Calculated properties

## thortveitite-type magnesium pyrophosphate
r²SCAN results
volume per atom: 10.6 Å³ per atom
observed: volume = 10.69 Å³/atom (diffraction)

## monoclinic PdAu2Sn2Sb2 (space group C2/m, no. 12)
r²SCAN results
volume per atom: 23.3 Å³ per atom

## zinc blende gallium bismuthide (space group F-43m, no. 216)
LDA results
volume per atom: 31.2 Å³ per atom

## rhombohedral Y4Ir2Pd (space group R-3m, no. 166)
GGA-PBEsol results
volume per atom: 22.2 Å³ per atom

## Cd3Zn2Se2Te3 (space group Imm2)
r²SCAN+rVV10 results
volume per atom: 29.3 Å³ per atom

## hexagonal Cu6InSn (space group P-6m2, no. 187)
r²SCAN+D3(BJ) results
volume per atom: 13.6 Å³ per atom

## tetragonal Pt3Au (space group P4/mmm, no. 123)
EAM (force field) results
volume per atom: 16.2 Å³ per atom

## Sc2NiIn (space group P4/mmm)
MACE-MPA-0 (machine-learned potential) results
volume per atom: 19.2 Å³ per atom

## tetragonal ordered Mg0.4Cd0.2Zn0.4Se (space group I-4m2, no. 119)
GGA-PBEsol results
volume per atom: 24.9 Å³ per atom

## MnNiS2O8 (space group P-3m1)
PET-OMat-S (machine-learned potential) results
volume per atom: 11.9 Å³ per atom

## orthorhombic CoRuPt2Ni6Al6 (space group Imm2, no. 44)
GGA-PBEsol results
volume per atom: 12.2 Å³ per atom

## rhombohedral In5Bi (space group R32, no. 155)
r²SCAN results
volume per atom: 27.7 Å³ per atom

## tetragonal K2TlFeO4 (space group I-4, no. 82)
PBEsol+U results
remark: not the ground state
volume per atom: 17.2 Å³ per atom

## BaRh2Zn (space group R-3m)
MACE-MPA-0 (machine-learned potential) results
volume per atom: 24.0 Å³ per atom

## tetragonal Ta3Nb4Mn (space group P4/mmm, no. 123)
r²SCAN results
volume per atom: 17.1 Å³ per atom

## monoclinic ordered Cd0.25Zn0.75S (space group Cm, no. 8)
PET-MAD-S 1.6 (machine-learned potential) results
volume per atom: 21.0 Å³ per atom